First-principles data

Be4Te3Se (#38) (+3% equibiaxial strain in (010)) was studied in GFN1-xTB (tight binding), where its volume equals 22.3 Å³ per atom.
Ba2BO3Br (#164) was studied in TM, where its volume equals 20.6 Å³ per atom.
ZnCd2C3N6 (C2/m) (-1% biaxial strain in the (010) plane) was studied in GGA-PBEsol, where its volume equals 12.0 Å³ per atom.
Within r2SCAN+D4, Al8NP7 (#115) is found to have a volume of 18.7 Å³ per atom.
In experiments on NiCu2Sn (Fm-3m), the volume is 13.26 Å³/atom (diffraction). Within GGA-PBEsol, NiCu2Sn (#123) is found to have a volume of 13.3 Å³ per atom.
Within r²SCAN, TiWAlC (#164) is found to have a volume of 13.4 Å³ per atom.
Sr2Sc3InO8 (#8) (+2.25% equibiaxial strain in (100)) was studied in r2SCAN+SOC, where its volume equals 13.1 Å³ per atom.
Pb4SeTe3 (#123) (+3% equibiaxial strain in (110)) was studied in r2SCAN+rVV10, where its volume equals 34.8 Å³ per atom.